Simulation summary

formula & space group & theory & compression modulus [GPa] & measured \\
\hline
InSb3Se6 & P21/m & r2SCAN+rVV10 & 27 & - \\
monoclinic BaAs₂ & Pc, No. 7 & r2SCAN+rVV10 & 38 & - \\
orthorhombic stannous tungstate & - & DFT-r2SCAN & 82 & bulk modulus = 73.6 GPa (synchrotron powder XRD in a diamond-anvil cell) \\
tetragonal CuGa₂AsTe₂ & I-4m2, No. 119 & r2SCAN+rVV10 & 63 & - \\
orthorhombic BaSrAl₄O₈ & Imm2, No. 44 & DFT-r2SCAN & 91 & - \\
hexagonal K₂Se₂ (dipotassium diselenide) & P-62m, No. 189 & DFT-r2SCAN & 17 & - \\
cubic MgCu₄Sn & F-43m, No. 216 & DFT-r2SCAN & 116 & - \\
HfZrO4 & P21 & DFT-r2SCAN & 214 & - \\